Simulation summary

Compound & Symmetry & Case & Functional & Remark & Result & expt. \\
\hline
Pt3In2 & P63/mmc & (0001) surface, 20.6 Å film & DFT (PBEsol) & - & mean nearest-neighbor separation 2.724 angstrom; geometric slab thickness excluding atomic radii 18.51 angstrom; separation of the closest pair of atoms 2.683 angstrom & - \\
AsCrP & C2/m & (100) surface plane, 7.3 Å film & DFT (PBEsol) & doubtful & γ_surf 1.54 J m-2 & - \\
Sn4S2Te5Se & Pm & - & PBE+D3(BJ) & - & average nearest-neighbor distance around Se (CN = 3) 2.800 angstrom; average nearest-neighbor distance around Te (CN = 3) 2.974 angstrom & - \\
Al5Mo & P6322 & zinc atom occupying an aluminum lattice site (site 1 of 3), 1 in 30 & DFT (LDA) & doubtful: it includes the strain energy of another functional's geometry & substitution energy 0.30 eV & - \\
TiVO4 & Cmmm & - & DFT (PBEsol) & - & electronic density of states near the Fermi level (within about 0.2 eV) 0.481 states/eV per atom; spin polarization near EF 99.51 %; largest local spin magnetic moment μ_spin 0.921 μ_B & - \\
HINi & P63/mmc & (11-20) surface plane, 6.6 Å film & PET-OMat-S (machine-learned potential) & - & γ_surf 0.20 J m-2 & - \\
Ge4SSe5Sn4Te2 & Pm & - & optB88-vdW & - & hole conductivity effective mass (directional harmonic mean) 0.831 m_e & - \\
AgCu3O2 & R-3m & - & DFT (PBE) & - & unit-cell parameter a 5.708 angstrom; cell length c 9.360 angstrom; D_calc 6.234 g/cm3; mean nearest-neighbor separation 1.918 angstrom; separation of the closest pair of atoms 1.844 angstrom & - \\
PbSe2Ta & P-6m2 & (11-20) surface plane, 8.5 Å film & DFT (LDA) & - & calculated band gap 0.00 eV & bulk PbSe2Ta (P-6m2): band gap 0 eV (a metal, no gap) \\
As5Fe3NiSb3 & Pm & - & AM05 & - & electronic density of states near the Fermi level (within about 0.4 eV) 0.486 states/eV per atom; spin polarization near EF 0.62 %; largest local spin magnetic moment μ_spin 0.551 μ_B & - \\
CaAlSi & - & (11-20) film, about 10 Å thick (on the ordered crystal's own axes), with Ba for the outermost Ca & DFT (PBE) & - & electron work function 3.07 eV & - \\
wurtzite aluminum arsenide & - & - & DFT (PBE) & - & ω_max(Γ) of the simulation cell 349.3 cm-1 & - \\
PtO (platinum(II) oxide) & P42/mmc & copper atom occupying a platinum lattice site, 1 in 16 & DFT (r2SCAN) & - & unit-cell parameter a 3.107 angstrom; cell length c 5.320 angstrom; average distance from the dopant site to its 4 nearest neighbors 2.034 angstrom; change in average atomic volume -0.939 % & - \\
MnO4V & - & (100)-oriented film, about 10 Å thick ({110} on the underlying tetragonal axes), with Se for the outermost O & DFT (PBE) & - & net magnetization 0.68 Bohr magnetons per atom & - \\
Al2AsGa3P4 & Cm & (010) surface plane, 7.8 Å film & DFT (r2SCAN) & - & calculated band gap 1.52 eV & - \\
MgO & Fm-3m & neutral O interstitial, 54-atom cell & DFT (PBE) & - & calculated maximum gap around the Fermi energy 3.951 eV; calculated HOMO-LUMO energy gap ΔEHL 3.951 eV & undoped MgO (Fm-3m): band gap 7.77 eV \\
PdNi3 & Pmmm & (110) surface, 8.3 Å film & DFT (PBEsol) & - & mean nearest-neighbor separation 2.440 angstrom; geometric slab thickness excluding atomic radii 6.418 angstrom; separation of the closest pair of atoms 2.382 angstrom & - \\
Fe2Co5 & - & (100) film, about 8 Å thick ({310} on the underlying cubic axes) & DFT (PBE) & - & calculated band gap 0.00 eV & - \\
InGa4N5 & R3m & - & SCAN & - & calculated maximum gap around the Fermi energy 0.771 eV; calculated HOMO-LUMO energy gap ΔEHL 0.771 eV & InGa4N5 (alloy, P63mc): band gap 2.58 eV (film, 51 nm, band-edge photoluminescence peak) \\
Cd3Hg3S2Se4 & P3m1 & neutral mercury vacancy defect (site 1 of 3), 36-atom cell, from the pure elements & DFT (PBEsol) & - & E_form 2.53 eV & - \\
YSeH & P-6m2 & - & DFT (PBEsol) & - & V/N 15.9 Å^3/atom & - \\
HfS2 & I-42d & (110) surface, 5.8 Å film & DFT (PBEsol) & doubtful: the cells may differ in a second way, such as a distortion that only some of them made, so their differences needn't come from the stated change & VBM depth below vacuum 6.57 eV & - \\
B4CrMo & R-3m & phosphorus atom occupying a boron lattice site (site 4 of 4), 4.17% P & DFT (PBE) & - & unit-cell parameter a 3.004 angstrom; cell length c 40.38 angstrom; average distance from the dopant site to its 3 nearest neighbors 1.861 angstrom; change in average atomic volume 2.726 % & - \\
Ga2AlSbAs2 & I-4m2 & (100) surface, 4.1 Å film & DFT (PBEsol) & - & γ_surf 0.55 J m-2 & - \\